DFT results

Q: What does MS2 give for hexagonal diamond Si (P63/mmc) (+0.5% uniaxial strain along [11-20])?
A: The strain energy Es is 0.264 meV per atom and the applied uniaxial stress (σ > 0 for tension) is 0.923 GPa.

As measured, CdS (sphalerite, F-43m) at ambient pressure has a band gap of 2.42 eV (298 K).
Task: estimate the GW (G₀W₀@PBE) result for zinc-blende CdS (F-43m) (at 2 GPa).
Answer: theoretical electronic band gap 2.02 eV

Task: estimate the PBE+D3(BJ) result for NaLi2F3 (Immm).
Answer: electron effective mass 0.72 m0

Q: What does DFT-PBEsol give for rhombohedral KLaS2 (R-3m, rhombohedral) (at 1.5 GPa)?
A: The electron effective mass is 0.62 m0.

Task: estimate the DFT-PBEsol result for hexagonal Au2InSn (P-6m2, hexagonal) (on the lattice of Au2AgSn).
Answer: average In-site bond length (6 nearest neighbors) 2.792 Å

Task: estimate the DFT-PBEsol result for tetragonal AgIr (P4/mmm, tetragonal).
Answer: mass density 16.27 g/cm^3, average nearest-neighbor distance ⟨dNN⟩ 2.672 Å, mean interatomic distance between iridium and its 12 nearest neighbouring atoms 2.796 Å and mean interatomic distance between silver and its 12 nearest neighbouring atoms 2.796 Å

Task: estimate the DFT-PBEsol result for D022 TiAl3 (I4/mmm, tetragonal) (+0.75% biaxial strain in the (001) plane).
Answer: perpendicular strain ε⊥ along the (001) normal -0.303 %

In the lab, BaS (NaCl structure, Fm-3m) at ambient pressure shows a smallest direct gap of 3.94 eV (2 K, at X).
Q: What does PBEsol+D3(BJ) give for rock-salt BaS (Fm-3m, cubic) (at 6 GPa)?
A: The theoretical minimum direct band gap is 1.696 eV.

In the lab, SnO2 (P42/mnm) shows an electron mass of 0.3 m_e (density-of-states).
Task: estimate the DFT (LDA) result for rutile SnO2.
Answer: electron effective mass 0.19 m0

Task: estimate the PBEsol+D3 result for rhombohedral Sb (R-3m, rhombohedral) (at 0.5 GPa) (remark: doubtful).
Answer: DOS within ~0.2 eV of EF 0.088 states/eV per atom

Experiment gives unstrained CaSe (NaCl type, Fm-3m) a band gap of 3.85 eV (single crystal, 2 K, indirect, X conduction band to Gamma valence band).
Q: What does DFT-HSE06 give for rock-salt CaSe (Fm-3m, cubic) (+2.25% uniaxial strain along [001])?
A: The theoretical electronic band gap is 3.06 eV.

Task: estimate the GLLB-SC result for rhombohedral MgGeN2 (R-3m, rhombohedral).
Answer: electron effective mass 0.45 m0

Q: What does DFT-PBEsol give for tetragonal ordered Sn0.5Ge0.25Si0.25 (P-4m2, tetragonal) (+2% uniaxial strain along [001])?
A: The elastic stiffness coefficient c44 is 39.59 GPa, the strain energy Es is 2.180 meV per atom, the ν_VRH is 0.251, the speed of sound (longitudinal, polycrystalline) is 4.401 km s⁻¹, the S-wave velocity of the polycrystalline material is 2.537 km s⁻¹ and the θD from the mean sound velocity is 276.4 K.

Experiment gives unstrained Cd (P63/mmc) a volume of 21.59 Å³/atom (diffraction).
Task: estimate the DFT-PBEsol result for hcp Cd (P63/mmc) (+1.6% uniaxial strain along [0001]).
Answer: V/N 21.4 Å3/atom

Q: What does DFT-r2SCAN give for orthorhombic ordered Si0.5Ge0.5 (Pmma, orthorhombic) (-0.5% biaxial strain in the (001) plane)?
A: The a-axis length is 3.901 Å, the unit cell dimension b is 3.906 Å, the c lattice constant is 5.563 Å, the mass density is 3.945 g/cm^3, the average nearest-neighbor distance ⟨dNN⟩ is 2.379 Å and the smallest first-neighbour distance of silicon is 2.363 Å.

Measurements on Pd (Fm-3m) at ambient pressure find a volume of 14.71 Å³/atom (diffraction).
Q: What does EAM (force field) give for cubic Pd (Fm-3m, cubic) (at 6 GPa)?
A: The V/N is 14.3 Å3/atom.